According to PBEsol, Sr4Cl7F (space group P-43m) has an average ε∞ of 2.946, a mean long-wavelength refractive index of 1.716 and an optical birefringence (extraordinary minus ordinary) of 0.000.
According to GFN1-xTB (tight binding), Ga2AlAs3 (space group I-4m2) (uniaxially strained by +2.25% along [100]) has a strain energy per atom of 2.551 meV atom⁻¹ and a uniaxial normal stress (compression negative) of 1.531 GPa.
According to PBEsol, B11 ZrAg (space group P4/nmm) (at 6 GPa) has a density of electronic states g(E) within roughly 0.2 eV on either side of the Fermi level of 0.537 states/eV per atom, an average Fermi velocity of 5.173 10⁵ m/s, a Drude plasma energy ħω_p averaged over directions of 4.775 eV, an in-plane Drude plasma frequency of 4.891 eV, a Drude plasma frequency for light polarized along c of 4.534 eV and a ρ × λ (directional average) of 12.24 10⁻¹⁶ Ω m².
At the PBEsol level, ordered CdTe0.25Se0.75 (space group Cm) shows an enthalpy of formation of -0.50 eV atom⁻¹.
According to optB88-vdW, ZrMo (space group Pm-3m) has a density of electronic states g(E) within roughly 0.2 eV on either side of the Fermi level of 1.734 states/eV per atom, an average Fermi velocity of 4.468 10⁵ m/s, a Drude plasma energy ħω_p averaged over directions of 8.383 eV and a ρ × λ (directional average) of 4.010 10⁻¹⁶ Ω m².
According to GW (G0W0 from PBE), B1 lithium bromide has a theoretical Eg of 7.33 eV. In the lab, LiBr (Fm-3m) shows a band gap of 7.9 eV.
According to GFN1-xTB (tight binding), MoW7 (space group Im-3m) has a volume of 17.2 Å3/atom.
According to LDA, CsRb3F4 (space group Pm-3m) has a bulk elastic modulus of 37 GPa.
At the PBEsol level, ordered ZnS0.5Se0.5 (space group P3m1) shows an enthalpy of formation of -0.72 eV atom⁻¹.
According to GLLB-SC, GaBP2 (space group P-4m2) has a CBM effective mass of 0.26 m₀.
According to PBEsol, Al3P2Sb (space group I-4m2) (-0.8% biaxial strain in the (001) plane) has a lattice constant a of 4.001 Å, a unit cell dimension c of 17.19 Å, a calculated density of 3.193 g/cm3, an avg. NN distance rNN of 2.430 Å, a d_min(Sb–first shell) of 2.600 Å and a distance from Sb to its farthest first-shell neighbor of 2.600 Å.
At the PBEsol level, HfTaCN (space group P3m1) (at the lattice parameters of HfZrCN) shows an avg. NN distance rNN of 2.268 Å and an average of the 6 shortest interatomic distances from the Ta site of 2.267 Å.
According to PBEsol, zinc-blende ZnTe ((111)-plane biaxial strain: +0.5%) has a Hill-averaged shear modulus GH of 24.10 GPa, a VRH-averaged elastic modulus E of 62.29 GPa, a strain energy per atom of 0.098 meV atom⁻¹, a Hill-averaged Poisson ratio of 0.292 and a longitudinal sound speed in the polycrystalline material of 3.795 km/s. In the lab, unstrained ZnTe (F-43m) shows a shear modulus of 23.5 GPa, a Young's modulus of 61.3 GPa (bulk sample, nanoindentation), a Poisson's ratio of 0.3 (isotropic average of measured elastic constants) and a longitudinal speed of sound of 3.8 km/s (298 K).
According to PBE, AgCuAl2 (space group P2/m) has a density of electronic states g(E) within roughly 0.2 eV on either side of the Fermi level of 0.330 states/eV per atom, an average Fermi velocity of 8.903 10⁵ m/s, a Hill-averaged shear modulus GH of 29.95 GPa, a VRH-averaged elastic modulus E of 81.64 GPa, a Hill-averaged Poisson ratio of 0.363 and a longitudinal sound speed in the polycrystalline material of 4.782 km/s.
At the PET-OMAD-S (machine-learned potential) level, Sr4H4Br3Cl (space group I4mm) shows an isotropic aggregate VS of 2.240 km/s and a ΘD (elastic) of 271.4 K.
At the PBEsol level, GaScIn2N4 (space group R-3m) shows a bulk elastic modulus of 196 GPa.